DFT results

| formula | symmetry | case | method | remark | result | experiment |
|---|---|---|---|---|---|---|
| L10 MnGa | P4/mmm | - | PBEsol | - | cell volume per atom 12.9 Å³/atom | - |
| orthorhombic Si₄Ti₃Zr | Cmc2₁ | - | r2SCAN | - | ΔHf -0.82 eV/atom | - |
| trigonal Hg₂Mg₃Se₆Zn | P3m1 | - | rVV10+SOC | - | ΔHf -0.77 eV/atom | - |
| monoclinic HfMo₄N₆Zr | C2/m | - | PBEsol | - | cell volume per atom 10.6 Å³/atom | - |
| Cs2SrZnBr6 | I4/m | - | PET-OMat-S+D3(BJ) (machine-learned potential) | without LO-TO splitting | top zone-centre optical mode 172 1/cm | - |
| tetragonal CdSe₅Zn₄ | I4̄m2 | +0.8% uniaxial strain along [110] | PBE+D3 | - | computed Eg 0.92 eV | Cd0.2Zn0.8Se (alloy, zincblende, F-43m): band gap = 2.37 eV (film, 300 K, spectroscopic ellipsometry) |
| MoReSe4 | - | sheet, +1.6% uniaxial strain in its plane, at right angles to a shortest lattice vector | LDA | - | vacuum work function 4.67 eV | - |
| Ta3V3B8 | Cm | -3.6% biaxial strain in the (001) plane, other dimensions held | PBEsol | - | computed Eg 0.00 eV | - |
| tetragonal HfO₃Pb | P4mm | at 4 GPa | PBEsol0 | - | computed direct band gap 4.295 eV | HfO3Pb (perovskite, Pbam) at ambient pressure: band gap = 3.4 eV (optical measurement) |
| rhombohedral C₅Ta₄W | R3̄m | +0.75% biaxial strain in the (0001) plane | PBE | - | out-of-plane strain ε⊥ for the (0001) orientation -0.600 % | - |
| rhombohedral AlO₃Sc | R32 | +1% uniaxial strain along [0001] | PBEsol | - | cell volume per atom 10.1 Å³/atom | unstrained AlO3Sc (Pnma): volume = 9.30 Å³/atom (293 K, diffraction) |
| La2Ti2O7 | Cmc21 | -0.75% biaxial strain in the (001) plane | PBE | - | E_strain 0.956 meV per atom; direction-averaged in-plane stress σip (positive for tension) -1.481 GPa | - |
| hexagonal N₂SiZn | P6̄m2 | - | r2SCAN+rVV10 | - | ΔHf 0.29 eV/atom | - |
| Sc2BiAlO6 | R3 | - | LDA | - | cell volume per atom 11.5 Å³/atom | - |
| orthorhombic perovskite BaS₃Zr | - | -3% biaxial strain in the (010) plane | PBEsol | - | cell volume per atom 23.6 Å³/atom | - |
| hexagonal As₂BiCd₃N | P6̄m2 | at 3 GPa | PBE | - | density of electronic states g(E) within roughly 0.2 eV on either side of the Fermi level 0.258 states/eV per atom | - |